When Pt3In5Al [P3m1] is calculated with MACE-MPA-0 (machine-learned potential) (remark: without LO-TO splitting), the highest-frequency Γ mode without LO–TO splitting is 207 1/cm.
We ran PET-OMat-S (machine-learned potential) on AlInPt [F-43m] (under biaxial strain of +3.6% in the (001) plane) (remark: without LO-TO splitting) and found that its highest-frequency Γ mode without LO–TO splitting is 226 1/cm.
When FeLaGe [P-62m] is calculated with SevenNet-0 (machine-learned potential) (remark: without LO-TO splitting), the highest-frequency Γ mode without LO–TO splitting is 290 1/cm.
When GaIn$_{3}$Se$_{3}$S [P3m1] (under biaxial strain of -4.5% in the (0001) plane) is calculated with PBE+D3(BJ) (remark: without LO-TO splitting), the highest-frequency Γ mode without LO–TO splitting is 302 1/cm.
When SiMoN$_{2}$ [R-3m] is calculated with PET-OMAD-S (machine-learned potential) (remark: without LO-TO splitting), the highest-frequency Γ mode without LO–TO splitting is 696 1/cm.
We ran DFT (PBEsol) on FeCdBaH$_{6}$ [F-43m] (cell parameters taken from BaSrFeH$_{6}$) (remark: without LO-TO splitting) and found that its highest-frequency Γ mode without LO–TO splitting is 1669 1/cm.
We ran DFT (LDA) on Ge$_{5}$Si [Imm2] (under biaxial strain of +1.5% in the (001) plane) (remark: without LO-TO splitting) and found that its highest-frequency Γ mode without LO–TO splitting is 386 1/cm.
We ran DFT (LDA) on ordered Ba$_{0.5}$Sr$_{0.5}$O [R-3m] (under +0.75% shear between [0001] and [11-20]) (remark: without LO-TO splitting) and found that its highest-frequency Γ mode without LO–TO splitting is 414 1/cm.
Experiment gives ZnGeN2 (Pna21) a highest zone-centre phonon of 785.9 cm⁻¹ (single crystal, polarized micro-Raman). We ran PBE+D3(BJ) on ZnGeN2 [R3m] (remark: without LO-TO splitting) and found that its highest-frequency Γ mode without LO–TO splitting is 760 1/cm.
In experiments on GaP (F-43m), the highest zone-centre phonon is 366 cm⁻¹ (300 K, infrared reflectivity). We ran DFT (PBEsol) on wurtzite GaP [P6$_{3}$mc] (remark: without LO-TO splitting) and found that its highest-frequency Γ mode without LO–TO splitting is 366 1/cm.
We ran PBE+rVV10L on ZrSe$_{2}$ [P-3m1] (uniaxially strained by -4.5% along [11-20]) (remark: without LO-TO splitting) and found that its highest-frequency Γ mode without LO–TO splitting is 251 1/cm.
We ran DFT (PBEsol) on PbZnSc$_{2}$ [P4/mmm] (remark: without LO-TO splitting) and found that its highest-frequency Γ mode without LO–TO splitting is 222 1/cm.
We ran DFT (PBEsol) on an isolated sheet of GaS (ε$_{biax}$ = -3% in plane) (remark: without LO-TO splitting) and found that its highest-frequency Γ mode without LO–TO splitting is 391 1/cm.
When ordered PbSe$_{0.5}$Te$_{0.5}$ [P3m1] (cell parameters taken from Hg$_{2}$SeTe) is calculated with MACE-MPA-0 (machine-learned potential) (remark: without LO-TO splitting), the highest-frequency Γ mode without LO–TO splitting is 130 1/cm.
When AlBiPAs [P3m1] is calculated with DFT (PBE) (remark: without LO-TO splitting), the highest-frequency Γ mode without LO–TO splitting is 436 1/cm.
When ordered GeTe$_{0.5}$Se$_{0.5}$ [Pmc2$_{1}$] (under biaxial strain of -1.2% in the (001) plane) is calculated with rVV10 (remark: without LO-TO splitting), the highest-frequency Γ mode without LO–TO splitting is 191 1/cm.
When Si0.5Ge0.5 (diamond-type random alloy, Fd-3m) is measured, the highest zone-centre phonon is 490 cm⁻¹ (film, 300 K, Raman scattering). We ran GFN1-xTB (tight binding) on SiGe [Pmma] (+2.4% biaxial strain in the (100) plane, other dimensions held) (remark: without LO-TO splitting) and found that its highest-frequency Γ mode without LO–TO splitting is 399 1/cm.
When ε-Ti2N [P42/mnm] (+3% uniaxial strain along [100], other dimensions held) is calculated with DFT (PBE) (remark: without LO-TO splitting), the highest-frequency Γ mode without LO–TO splitting is 606 1/cm.
We ran SevenNet-0 (machine-learned potential) on Al$_{4}$NiCoRu$_{2}$ [R-3m] (remark: without LO-TO splitting) and found that its highest-frequency Γ mode without LO–TO splitting is 314 1/cm.
When a sheet of ZrS2 is calculated with PET-OMAD-S (machine-learned potential) (remark: without LO-TO splitting), the highest-frequency Γ mode without LO–TO splitting is 337 1/cm.
When Pb2ZrHfO6 [Pmm2] is calculated with MACE-MPA-0 (machine-learned potential) (remark: without LO-TO splitting), the highest-frequency Γ mode without LO–TO splitting is 691 1/cm.
We ran MACE-MPA-0+D3(BJ) (machine-learned potential) on In$_{5}$P$_{2}$As$_{2}$Sb [R3m] (remark: without LO-TO splitting) and found that its highest-frequency Γ mode without LO–TO splitting is 318 1/cm.
When ZnSiO$_{3}$ [Cm] is calculated with rigid-ion Morse (force field) (remark: without LO-TO splitting), the highest-frequency Γ mode without LO–TO splitting is 961 1/cm.
When CuAu-ordered AlInAs2 [P-4m2] (-0.8% uniaxial strain along [110]) is calculated with DFT (PBEsol) (remark: without LO-TO splitting), the highest-frequency Γ mode without LO–TO splitting is 346 1/cm.